Au3In4Sn (P4mm), lattice fixed to that of Cu3In4Sn by optB88-vdW (remark: doubtful) -> density of states N(E) averaged over approximately EF ± 0.2 eV 0.436 states/eV per atom
chromium disilicide (CrSi2) (Fddd), +1.12% [010]/[100] shear strain by DFT (LDA) -> strain energy 0.788 meV/atom, shear stress component 1.975 GPa
TaNb2Mo3 (I4/mmm), I4/mmm ordering, 67% unlike pairs by hybrid DFT (HSE06) (remark: doubtful: it includes the strain energy of another functional's geometry) -> ΔE vs. P4/mmm order 0.704 meV/atom
C5H5N3S (P-1) by HSE06+D3 -> theoretical E_gap 3.09 eV
ordered Mg0.25Hg0.5Zn0.25Te (Pmm2) by DFT-PBEsol -> minimum optical phonon frequency ω_min at the Γ point (imaginary modes negative) 23.67 1/cm
Nb3Mo2CrC2N4 (Cm) by DFT-PBEsol -> theoretical E_gap 0.00 eV
ordered Ti0.5Zr0.5N (P-6m2) by hybrid DFT (HSE06) (remark: doubtful: it includes the strain energy of another functional's geometry) -> enthalpy of formation -1.71 eV atom⁻¹
RaAgSF (P4/nmm) by hybrid DFT (HSE06) -> enthalpy of formation -2.10 eV atom⁻¹
Fe2CoPd9 (P4/mmm), +2.25% [001]/[100] shear strain by DFT-PBEsol -> density of states N(E) averaged over approximately EF ± 0.4 eV 1.140 states/eV per atom, electron spin polarization in an energy window around EF -53.59 %, maximum site-projected spin moment 3.232 μB, strain energy 2.392 meV/atom, shear stress component 2.464 GPa
CrPt (Pmma), under biaxial strain of -3% in the (001) plane, other dimensions fixed by DFT-PBEsol -> total magnetic moment per atom 0.00 μB/atom
yttrium oxyiodide (YOI) (R-3m), (0001) biaxial strain, ε = +2.4% by HSE06+D3(BJ) -> theoretical E_gap 3.46 eV
LaCoPtSi2 (P4/nmm) by SevenNet-l3i5 (machine-learned potential) -> enthalpy of formation -0.94 eV atom⁻¹
C10H5ClF2P2OS (P-1) by mTASK (remark: doubtful) -> direction-averaged hole mass mh (harmonic mean) 3.393 mₑ
WHfSSe2Te (P3m1) by DFT (LDA) -> density of states N(E) averaged over approximately EF ± 0.4 eV 0.257 states/eV per atom
BaCuTeF (P4/nmm) by PBE0 -> theoretical E_gap 2.58 eV; vs experiment: band gap = 2.3 eV
BaCr4InO7 (F-43m) by MACE-MPA-0 (machine-learned potential) -> minimum optical phonon frequency ω_min at the Γ point (imaginary modes negative) -246.1 1/cm
Cu2CdSnSeS3 (P1) by SevenNet-l3i5 (machine-learned potential) (remark: without LO-TO splitting) -> highest optical phonon frequency at Γ 297 1/cm
RuNi3Ge2Si2 (Amm2), +2% [010] uniaxial strain by DFT-PBEsol -> atomic volume 12.5 Å³ per atom
ordered Mg0.25Cd0.25Zn0.5S (R3m), (0001) biaxial strain, ε = -1.5% by DFT (r2SCAN) -> atomic volume 21.3 Å³ per atom
ScGa3C3 (P63/mmc) by HSE12s -> electron effective mass 0.45 mₑ
PdAuSn6 (R-3) by DFT-PBEsol -> atomic volume 24.3 Å³ per atom
ZrNbSi2Bi2 (P4mm), -2.4% uniaxial strain along [001] by mBEEF (remark: doubtful) -> density of states N(E) averaged over approximately EF ± 0.2 eV 0.313 states/eV per atom
CsMg2I5 (C2) by hybrid DFT (HSE06) -> enthalpy of formation -1.39 eV atom⁻¹
Ru2RhNi2Co5 (R-3m) by DFT-PBEsol -> atomic volume 11.5 Å³ per atom